MgCdAg2 (Fm-3m): theory against experiment

Lattice constant a: expt.: 6.639 Å (diffraction) | calculated: r²SCAN 6.64 Å; PBEsol 6.585 Å; PBE 6.715 Å
Volume: expt.: 18.29 Å³/atom (diffraction) | calculated: PBEsol+D3(BJ) 16.94 Å³/atom; WC 17.9 Å³/atom; PET-OMat-S (machine-learned potential) 18.96 Å³/atom; LDA 17.05 Å³/atom; PBEsol 17.85 Å³/atom; vdW-DF-C09 17.93 Å³/atom; OFR2 17.86 Å³/atom; PET-OMAD-S (machine-learned potential) 17.82 Å³/atom; r²SCAN 18.3 Å³/atom; rSCAN 18.29 Å³/atom; MACE-MPA-0 (machine-learned potential) 18.88 Å³/atom; PET-MAD-S 1.6 (machine-learned potential) 18.33 Å³/atom; PBE 18.92 Å³/atom; vdW-DF-cx 17.98 Å³/atom